Calculated properties

When the (151) surface of TbSnGe (Cmcm) is calculated with r²SCAN+rVV10, the electron work function is 3.67 eV.
Measurements on Zn8Cu5 (I-43m) find a volume of 13.46 Å³/atom (diffraction). When γ-Zn$_{8}$Cu$_{5}$ is calculated with r2SCAN, the mean atomic volume is 12.8 Å³/atom.
We ran a fit to the RPA's screening (on r²SCAN's bands) on NbBa$_{2}$N$_{3}$ (C2/c) and found that its inverse range of the dielectric screening is 1.30 Å⁻¹.
We ran HSE06 on n = 2 Ruddlesden–Popper Ti$_{2}$Sr$_{3}$O$_{7}$ (carriers: electrons) (remark: or more) and found that its effective mass m* of electrons along the axis of largest mass from the HSE06 hybrid functional is 50 mₑ.
When the monoclinic hafnium oxide(1 1 -1) surface (P2$_{1}$/c) is calculated with band alignment (HSE06, as a correction to r²SCAN), the HSE06 conduction band offset relative to cubic SiC is 2.13 eV, the valence-band discontinuity ΔE$_{v}$ seen by holes from cubic SiC (HSE06 hybrid functional) is 1.36 eV and the lower of the HSE06 electron and hole injection barriers from cubic SiC at the lowest-energy surface is 1.36 eV.
When Hf7Ge(CN2)16 (C2) is calculated with r²SCANh, the calculated band gap is 3.39 eV.
When Ru$_{6}$Ta$_{5}$Li (Immm) is calculated with r2SCAN, the bulk modulus B$_{0}$ is 248 GPa.
We ran HSE06 on V$_{2}$SrBa$_{2}$O$_{8}$ (R3m) and found that its calculated minimum direct band gap is 5.50 eV.